| crystal | space group | measured | theory | remark | bulk modulus K [GPa] |
|---|---|---|---|---|---|
| RuPd<sub>2</sub>NiSi<sub>8</sub> | Cm | - | PET-OMat-S (machine-learned potential) | - | 137 |
| ZrWS<sub>4</sub> | Pc | - | GFN1-xTB (tight binding) | - | 66 |
| BaPb2P2 | P-3m1 | - | GGA-PBEsol | - | 33 |
| HfZrNb<sub>4</sub> | F-43m | - | PET-OMat-S (machine-learned potential) | - | 137 |
| RuNi3Si8 | Cmmm | - | SevenNet-0 (machine-learned potential) | - | 138 |
| CSi<sub>7</sub> | P-4m2 | - | GGA-PBE | - | 101 |
| VNb | P2<sub>1</sub>/m | VNb (alloy, Im-3m): bulk modulus = 153.8 GPa (from elastic constants measured by in-situ neutron diffraction) | vdW-DF | - | 163 |
| ScNbB<sub>4</sub> | Pmmm | - | MACE-MPA-0 (machine-learned potential) | - | 244 |
| 6H-ZnS | - | ZnS (β, F-43m): bulk modulus = 76.6 GPa | r2SCAN meta-GGA | - | 78 |
| Sn<sub>2</sub>GePb<sub>2</sub> | Imm2 | - | PET-OMAD-S (machine-learned potential) | - | 37 |
| LiFePO<sub>4</sub> | R-3 | LiFePO4 (olivine, Pnma): bulk modulus = 99 GPa (powder, 300 K, equation of state from X-ray diffraction) | PET-OMat-S (machine-learned potential) | not the ground state | 77 |
| rock-salt GeTe | - | GeTe (R3m): bulk modulus = 49.9 GPa | SevenNet-0 (machine-learned potential) | - | 59 |
| Y2TaNbO8 | P2 | - | MACE-MPA-0 (machine-learned potential) | - | 138 |
| Tl2MoO6 | P-31m | - | GGA-PBEsol | - | 163 |
| CrNbN<sub>2</sub> | R-3m | - | PET-OMat-S (machine-learned potential) | - | 288 |
| CTiO<sub>4</sub> | F-43m | - | MACE-MPA-0 (machine-learned potential) | - | 131 |
| Pt6InSb | P4/mmm | - | PET-MAD-S 1.6 (machine-learned potential) | - | 172 |
| Au<sub>2</sub>AgInSn | P-6m2 | - | MACE-MPA-0 (machine-learned potential) | - | 63 |
| Mg3Tm | Pm-3m | - | GGA-PBEsol | - | 34 |
| LiMg<sub>2</sub>Hg | Fm-3m | - | MACE-MPA-0 (machine-learned potential) | - | 39 |
| HfGeO4 | Pc | HfGeO4 (I41/a): bulk modulus = 242 GPa | SevenNet-0+D3(BJ) (machine-learned potential) | - | 194 |
| Rh | Fm-3m | bulk modulus = 276 GPa (fcc, 298 K, annealed) | r2SCAN meta-GGA | - | 283 |
| Cd<sub>3</sub>SnS<sub>4</sub> | Cmmm | - | PET-OMat-S (machine-learned potential) | - | 63 |
| Hf<sub>4</sub>NbC<sub>5</sub> | R-3m | - | SevenNet-0 (machine-learned potential) | - | 262 |